Computed values

Experiment gives unstrained FeNbF6 (R-3) a volume of 14.92 Å³/atom (diffraction). Within DFT (LDA), FeNbF6 [Fm-3m] (+1% biaxial strain in the (001) plane) is found to have a volume of 16 Å³/atom. Within hybrid DFT (HSE06), Hf4C2SbTe [No. 187] is found to have a density of states within about 0.2 eV of the Fermi level of 0.258 states/eV per atom. the iridium palladium oxide IrPdO4 [No. 65] (under biaxial strain of +1.5% in the (001) plane) was studied in DFT-PBEsol (remark: doubtful), where its lowest optical phonon at the zone centre (negative if imaginary) equals -125.4 cm⁻¹. ordered Sn0.5Si0.5O2 [No. 82] was studied in HSE06+BSE, where its binding energy of the lowest direct exciton equals 1.519 eV, its energy of the lowest bright exciton equals 4.160 eV and its refractive index at 589 nm with excitons equals 1.698. Within DFT-PBEsol, intermetallic RhAg [No. 164] (in the RhPd lattice) is found to have a resistivity from phonons at 300 K (in the basal plane) of 8.178 μΩ cm, a resistivity from phonons at 300 K (along c) of 9.974 μΩ cm, an electron-phonon coupling constant λ of 0.231 and an electrons' mean free path at 300 K of 10.14 nm. TiCoCuIn [F-43m] was studied in DFT (r2SCAN), where its density equals 8.325 g/cm³, its mean distance to the nearest neighbour equals 2.643 Å, its lattice constant a equals 6.105 Å and its mean distance from the Co site to its 8 nearest neighbours equals 2.643 Å. PtCuAgZn [P4mm] was studied in DFT (r2SCAN), where its formation energy equals -0.2 eV/atom. K2GaH5 [P4/mmm] (on the lattice of K2AlH5) was studied in DFT-PBEsol (remark: without LO-TO splitting), where its highest zone-center phonon frequency equals 1416 cm-1. intermetallic MgTiRhAl [No. 216] was studied in TM, where its formation energy equals -0.5 eV/atom. ordered Mg0.5Hg0.5Se [No. 122] (uniaxial strain ε = -1% along [001]) was studied in DFT (r2SCAN) (remark: without LO-TO splitting), where its highest zone-center phonon frequency equals 287 cm-1. Within PET-OMAD-S (machine-learned potential), the sodium lanthanum thallium iodide Na2LaTlI6 [No. 146] is found to have a lowest optical phonon at the zone centre (negative if imaginary) of 17.94 cm⁻¹. Within DFT (r2SCAN), the barium strontium silver selenide BaSrAg2Se3 [No. 8] is found to have a hole mass (harmonic mean over directions) of 0.478 m_e and an energy of mixing from Ba2Ag2Se3 and Sr2Ag2Se3 in the C2/m structure of 8.739 meV/atom. intermetallic TiRuAl5 [No. 123] was studied in DFT-PBEsol, where its density of states within about 0.2 eV of the Fermi level equals 0.420 states/eV per atom, its shear modulus (Hill average) equals 69.25 GPa, its Young's modulus (Hill average) equals 174.4 GPa, its elastic constant C11 equals 220.6 GPa, its elastic constant C12 equals 51.18 GPa and its elastic constant C13 equals 82.92 GPa. the molybdenum silicide Mo2Si [No. 140] was studied in LDA (VWN), where its density of states within about 0.2 eV of the Fermi level equals 0.782 states/eV per atom. Within MACE-MPA-0 (machine-learned potential), intermetallic Hf2MoAg [No. 123] is found to have a formation energy of -0.1 eV/atom. Within DFT (r2SCAN), LiAgGa2Te4 [I-4] (+2.4% uniaxial strain along [110]) is found to have a volume of 31 Å³/atom.